| compound | symmetry | functional | result | expt. |
|---|---|---|---|---|
| K2OsO4 | P-62m | HSE06 | computed band gap 2.50 eV | - |
| alpha-caesium chloride | Pm-3m | DD-RSH-CAM with spin-orbit coupling | computed band gap 8.56 eV | band gap 8.1 eV |
| SmCu2Ge2 | I4/mmm | PBE | energy of formation -0.53 eV per atom | - |
| MnTaO4 | P-1 | a Pourbaix diagram (r²SCAN+rVV10, with tabulated energies of ions and oxides) | largest share of its atoms other than O and H that dissolve or leave as gas at pH 0 from 1.23 to 1.8 V 50 %; volume of the solids with oxygen that it turns into where it is least stable at pH 0 from 1.23 to 1.8 V, over its own 0.6; largest driving force to decompose in water at pH 0 from 1.23 to 1.8 V 0.24 eV per atom | - |
| Ti3Re3BeSi2 | P-62m | PBE | volume 13.9 Å³ per atom | - |
| Cs3CoO3I | P2_1/m | r²SCAN+U+rVV10 | largest atomic moment 2.07 μB; magnetisation 0.00 T; lead of parallel spins over the best other order -24 meV per magnetic atom | - |
| ReCoSi | Imma | r2SCAN | volume 11.6 Å³ per atom | - |
| ThNi2Al3 | P6/mmm | r2SCAN | bulk modulus 132 GPa | - |